intermetallic Fe2Pt (No. 12) | r2SCAN meta-GGA (remark: doubtful: the cells may differ in a second way, such as a distortion that only some of them made, so their differences needn't come from the stated change) | average DOS within approximately ±0.2 eV of the Fermi level 0.653 states/eV per atom | degree of spin polarisation around EF -58.14 %
intermetallic Ni7Co (No. 166), on the lattice of Fe7Co | BEEF-vdW | average DOS within approximately ±0.2 eV of the Fermi level 1.506 states/eV per atom | degree of spin polarisation around EF -75.91 % | maximum local spin moment 1.946 μ_B
Ti2AlC MAX phase (No. 194), +3% biaxial strain in the (10-10) plane | r2SCAN+rVV10 | average DOS within approximately ±0.2 eV of the Fermi level 0.334 states/eV per atom
SrCu2Si2 (I4/mmm), at 16 GPa | PBEsol+SOC | average DOS within approximately ±0.2 eV of the Fermi level 0.301 states/eV per atom
Sr2LuRuO6 (P4/mmm) | LAK (remark: not the ground state) | average DOS within approximately ±0.2 eV of the Fermi level 0.189 states/eV per atom | maximum local spin moment 1.942 μ_B [expt.: Sr2LuRuO6 (P21/c): ordered moment 2.1 μB (powder, for Ru, neutron diffraction)]
intermetallic TaRuPd4 (No. 216) | DFT-LDA | average DOS within approximately ±0.2 eV of the Fermi level 1.033 states/eV per atom | degree of spin polarisation around EF -4.89 % | maximum local spin moment 0.436 μ_B
Ca4AgSnN2 (Amm2), +2.4% uniaxial strain along [001] | r2SCAN meta-GGA | average DOS within approximately ±0.2 eV of the Fermi level 0.259 states/eV per atom | elastic strain energy 2.369 meV atom⁻¹ | uniaxial normal stress (compression negative) 1.455 GPa
platinum germanide (Pt5Ge) (No. 65) | optPBE-vdW | average DOS within approximately ±0.2 eV of the Fermi level 0.894 states/eV per atom
iridium germanide (IrGe2) (No. 225) | r2SCAN meta-GGA | average DOS within approximately ±0.2 eV of the Fermi level 0.401 states/eV per atom | average vF 7.454 10⁵ m/s | Voigt–Reuss–Hill shear modulus 25.79 GPa | VRH Young's modulus 73.39 GPa | C11 186.3 GPa | C12 144.1 GPa
intermetallic Ti2Ag3 (No. 139), at 10 GPa | HSEsol | average DOS within approximately ±0.2 eV of the Fermi level 0.413 states/eV per atom | degree of spin polarisation around EF -3.57 % | maximum local spin moment 0.880 μ_B
intermetallic Pt5CuZn4 (No. 123) | r2SCAN meta-GGA | average DOS within approximately ±0.2 eV of the Fermi level 0.256 states/eV per atom
intermetallic CaPb2 (No. 166) | SCAN | average DOS within approximately ±0.2 eV of the Fermi level 0.188 states/eV per atom | average vF 4.984 10⁵ m/s
A15 V3Ga, no spin | GGA-PBEsol | average DOS within approximately ±0.2 eV of the Fermi level 1.829 states/eV per atom | total energy referenced to the ferromagnetically initialised calculation 0.00 meV per V atom
PtCoNi2B4 (Pm) | r2SCAN meta-GGA | average DOS within approximately ±0.2 eV of the Fermi level 0.469 states/eV per atom
ZrRh4Ga3 (R-3m), +2% biaxial strain in the (0001) plane | BEEF-vdW | average DOS within approximately ±0.2 eV of the Fermi level 0.608 states/eV per atom
niobium phosphide (Nb3P2) (No. 127), on the lattice of Nb3B2 | GGA-PBEsol | average DOS within approximately ±0.2 eV of the Fermi level 0.530 states/eV per atom
V2MoCoIr2Si3 (Amm2) | r2SCAN meta-GGA | average DOS within approximately ±0.2 eV of the Fermi level 0.415 states/eV per atom | degree of spin polarisation around EF -9.35 % | maximum local spin moment 1.569 μ_B
W2Ag (Fmmm) | r2SCAN+rVV10 | average DOS within approximately ±0.2 eV of the Fermi level 0.655 states/eV per atom | average vF 5.427 10⁵ m/s
intermetallic Ti3MoGa2 (No. 65) | r2SCAN-L | average DOS within approximately ±0.2 eV of the Fermi level 0.407 states/eV per atom
CuCdGe2As4 (I-4), +2.4% biaxial strain in the (001) plane, other dimensions held | MS1 (remark: doubtful: the average over energy may be far from the value at the Fermi level itself, and can even change the other way) | average DOS within approximately ±0.2 eV of the Fermi level 0.488 states/eV per atom
intermetallic Cu7Ag (No. 225) | DFT-LDA | average DOS within approximately ±0.2 eV of the Fermi level 0.300 states/eV per atom | Voigt–Reuss–Hill shear modulus 69.16 GPa | VRH Young's modulus 184.9 GPa | C11 233.9 GPa | C12 165.9 GPa | C44 110.8 GPa
intermetallic FeCoPdNi (No. 10) | AM05 | average DOS within approximately ±0.2 eV of the Fermi level 0.947 states/eV per atom | average vF 3.140 10⁵ m/s | degree of spin polarisation around EF -68.82 % | maximum local spin moment 2.811 μ_B
Ni3Al4 (R-3m) | optB88-vdW | average DOS within approximately ±0.2 eV of the Fermi level 0.488 states/eV per atom
nickel palladium germanide (Ni2Pd4Ge3) (No. 38), -1% biaxial strain in the (001) plane | SG4 | average DOS within approximately ±0.2 eV of the Fermi level 0.323 states/eV per atom